Calculated properties

According to vdW-DF, K₂VNbO₆ in Fm3̄m (remark: doubtful) has an orientationally averaged effective hole mass (harmonic average) of 1.475 m_e.
According to PW91, Li₁₆Sb₂N₈O in R3̄ has an orientationally averaged effective hole mass (harmonic average) of 0.833 m_e.
According to PBE, sinoite (disilicon dinitride oxide) (uniaxial strain ∥ [100]: -1%) has an orientationally averaged effective hole mass (harmonic average) of 2.551 m_e, an energy relative to the unstrained structure of 1.112 meV per atom and a σ_uniaxial (tensile > 0) of -2.739 GPa.
At the PBE+U level, MnZnOS in P3m1 shows an orientationally averaged effective hole mass (harmonic average) of 0.382 m_e and a maximum local spin moment of 4.513 μ_B.
According to PBE, GaAlP2 in R3m (+1% biaxial strain in the (11-20) plane) has an orientationally averaged effective hole mass (harmonic average) of 0.289 m_e, an energy relative to the unstrained structure of 2.125 meV per atom and a mean biaxial stress (tension positive) of 1.697 GPa.
At the rev-vdW-DF2 level, CdSn3O4 in P4mm shows an orientationally averaged effective hole mass (harmonic average) of 0.952 m_e.
At the WC level, Ag2PbO2 in C2/c (-3% uniaxial strain along [100], other dimensions held) (remark: doubtful) shows an orientationally averaged effective hole mass (harmonic average) of 0.955 m_e.
According to r2SCAN+rVV10, K₂TeCl₃Br₃ in R3m has an orientationally averaged effective hole mass (harmonic average) of 1.488 m_e.
At the r2SCAN+rVV10 level, ScPbPCl₂ in P6̄m2 shows an orientationally averaged effective hole mass (harmonic average) of 1.290 m_e.
At the PBEsol level, K₅Cl₄I in R3̄m shows an orientationally averaged effective hole mass (harmonic average) of 1.161 m_e, a GH of 9.14 GPa, a modulus of elasticity (Hill average) of 23.24 GPa, an elastic tensor component C11 of 28.56 GPa and an elastic tensor component C12 of 9.47 GPa.
At the PBEsol level, delafossite AgTaN₂ shows an orientationally averaged effective hole mass (harmonic average) of 0.323 m_e.
According to PBE+D3, Li₂GaAlO₄ in C2/m (+2% biaxial strain in (001), no Poisson relaxation) (remark: doubtful) has an orientationally averaged effective hole mass (harmonic average) of 1.205 m_e.
According to PBEsol, AlP in Pa-3 has an orientationally averaged effective hole mass (harmonic average) of 0.302 m_e, a GH of 49.70 GPa, a modulus of elasticity (Hill average) of 124.9 GPa, an elastic tensor component C11 of 148.6 GPa and an elastic tensor component C12 of 54.18 GPa.
According to r2SCAN, Sc₃InAl₂N₆ in Amm2 has an orientationally averaged effective hole mass (harmonic average) of 0.438 m_e.
According to PBEsol, BaSnN₂C₂S₂Cl₂ in Pm ((001) biaxial strain, ε = +0.8%) (remark: doubtful) has an orientationally averaged effective hole mass (harmonic average) of 0.990 m_e.
At the revPBE level, Be₃MgO₄ in I4̄2m (remark: doubtful) shows an orientationally averaged effective hole mass (harmonic average) of 1.081 m_e.
According to revPBE, LiCaBi in F4̄3m has an orientationally averaged effective hole mass (harmonic average) of 1.101 m_e.
According to PBEsol, SrCaHfPbO₆ in F4̄3m (remark: doubtful) has an orientationally averaged effective hole mass (harmonic average) of 1.222 m_e.
According to GLLB-SC, a two-dimensional crystal of HfZrSeS₃O₂ (ε_biax = -2% in plane) has an orientationally averaged effective hole mass (harmonic average) of 0.397 m_e.
According to LDA (VWN), orthorhombic dicalcium silicide (uniaxial strain ∥ [010]: -3%) has an orientationally averaged effective hole mass (harmonic average) of 0.457 m_e.
According to GFN1-xTB (tight binding), W3MoSe8 in Pmm2 (at 1.5 GPa) has an orientationally averaged effective hole mass (harmonic average) of 0.680 m_e.
According to rev-vdW-DF2, Pb₄Se₃Te in P4mm (remark: doubtful: the gap is so narrow that the bands may be inverted) has an orientationally averaged effective hole mass (harmonic average) of 0.229 m_e.
At the PBE level, Li₄BaN₂ in I4₁/amd shows an orientationally averaged effective hole mass (harmonic average) of 1.965 m_e.
At the PBEsol level, Sc₂GaAlO₆ in R3 (remark: doubtful) shows an orientationally averaged effective hole mass (harmonic average) of 1.971 m_e.
At the GLLB-SC level, 2H-tungsten diselenide in P6₃/mmc ((0001) biaxial strain, ε = +1%) shows an orientationally averaged effective hole mass (harmonic average) of 0.808 m_e. Experimentally, WSe2 (monolayer, P63/mmc) has a hole mass of 0.45 m_e (monolayer, temperature dependence of Shubnikov-de Haas oscillation amplitude).
According to r2SCAN, HfZr₃O₈ in I4̄2m (remark: doubtful) has an orientationally averaged effective hole mass (harmonic average) of 1.538 m_e.
According to WC, KCNTe in Pbcm has an orientationally averaged effective hole mass (harmonic average) of 1.597 m_e.
At the PBE+D3 level, ilmenite-type magnesium metagermanate in R3̄ (2.5 GPa) shows an orientationally averaged effective hole mass (harmonic average) of 2.055 m_e.
According to PBE, InAl₃B₂N₆ in P3m1 has an orientationally averaged effective hole mass (harmonic average) of 0.731 m_e.
According to r2SCAN, γ-HMnO₂ in P2₁/c ([100]–[010] shear strain: +2.25%) has an orientationally averaged effective hole mass (harmonic average) of 2.851 m_e, a maximum local spin moment of 3.684 μ_B, an energy relative to the unstrained structure of 0.950 meV per atom and a shear stress component of 1.562 GPa.
At the PBEsol level, Ga₃AlO₆ in Cm (uniaxial strain ∥ [001]: -1.5%) (remark: doubtful) shows an orientationally averaged effective hole mass (harmonic average) of 4.164 m_e.
At the PBE+D3(BJ) level, Hf₂TiS₆ in P3̄m1 (+1.6% biaxial strain in (0001), no Poisson relaxation) shows an orientationally averaged effective hole mass (harmonic average) of 0.640 m_e, an energy relative to the unstrained structure of 5.115 meV per atom and a mean biaxial stress (tension positive) of 2.612 GPa.